First-principles data

CaY3ZnInSe8 (No. 26) was studied in HSE06, where its computed band gap equals 2.64 eV.

NaLaTi3Bi5 (No. 12) was studied in r2SCAN+rVV10, where its density equals 8.51 g/cm³, its energy above competing phases equals 13 meV/atom, its cohesive energy equals 3.80 eV/atom and its states at Fermi level equals 0.59 per eV per atom.

the CaMn2As2(10-11) surface (No. 164) was studied in r2SCAN, where its ionization energy equals 3.56 eV.

D03 Ta3W was studied in r2SCAN, where its mean surface energy of the equilibrium shape equals 2.90 J/m², its flatness of the equilibrium shape equals 1, its elongation of the equilibrium shape equals 1, its sphericity of the equilibrium shape equals 0.96 and its formation energy of a 5 nm particle equals 0.353 eV per atom.

Within r2SCAN, Ca2SnGeS4 (No. 144) is found to have a volume of 23.7 Å³ per atom.

Within r2SCAN, the VCo2B4(141) surface (No. 71) (non-spin-polarized) is found to have a surface energy of 2.90 J/m².

Within a fit to the RPA's screening (on r2SCAN's bands), GaAlO3 (No. 161) is found to have an inverse range of the screening of 1.51 Å⁻¹.

the Ni3CoTe8(01-12) surface (No. 166) (non-spin-polarized) was studied in r2SCAN, where its surface energy equals 0.42 J/m².

Within r2SCAN+rVV10, ScThO3 (No. 62) is found to have a magnetic moment of 0.19 μB per atom.

Ca5Lu5Co2Ni14GaSi3 (No. 2) was studied in r2SCAN, where its volume equals 15.1 Å³ per atom.

InAt (Fm-3m) was studied in HSE06, where its formation energy equals -0.40 eV per atom.

Within HSE06, Na3Ga3Sb4O12 (I-43d) is found to have a computed band gap of 4.73 eV.

Nd2MgGeO6 (No. 14) was studied in r2SCAN, where its bulk modulus equals 164 GPa.

Within a hybrid's calculation of manganese's light (HSE06 ΔSCF on r2SCAN+U's structure, scaled to measurement), MgHf(BO3)2 (R-3) is found to have an energy of Mn²⁺'s emission of 1.96 eV.

TlReO4 (I41/a) was studied in HSE06, where its formation energy equals -1.50 eV per atom.

Within r2SCAN, the LaDyAl2O6(001) surface (No. 31) is found to have a surface energy of 1.72 J/m².

PZO (No. 62) was studied in DD-RSH-CAM with spin-orbit coupling, where its computed excess of the least direct gap over the band gap by DD-RSH-CAM equals 0.03 eV.

Within PBEsol, the CaLaGe3(150) surface (No. 63) is found to have a work function of 3.13 eV.

Th2Ni11Zn6 (No. 166) was studied in r2SCAN, where its shear modulus equals 57 GPa and its Young's modulus equals 153 GPa.

Within r2SCAN, lithium borocarbide (No. 64) is found to have a volume of 8.4 Å³ per atom.

magnesium orthoborate (No. 58) (ion: Cu, by: interstitial, directions: 1) was studied in HSE06 (on a learned potential's structures, which DFT didn't relax again where its forces were small, with any size correction from that potential's own relaxations, and in HSE06's lattice), where its migration barrier for interstitial Cu along the easiest path, by HSE06 equals 1.26 eV.

Within r2SCAN, the Fe2RuAl2Si3(10-1) surface (No. 2) is found to have a surface energy of 1.76 J/m².

Within band alignment (HSE06, as a correction to r2SCAN+rVV10), the chalcopyrite lithium aluminum telluride(101) surface (against: water) (remark: from the mean of two faces 0.9 eV apart; about 0.3 eV less on a face of like energy) is found to have a margin for making hydrogen at pH 7 by HSE06 of 1.26 eV.

Ni2GeRe2TeO14 (No. 163) was studied in r2SCAN+U+rVV10, where its bulk modulus equals 66 GPa.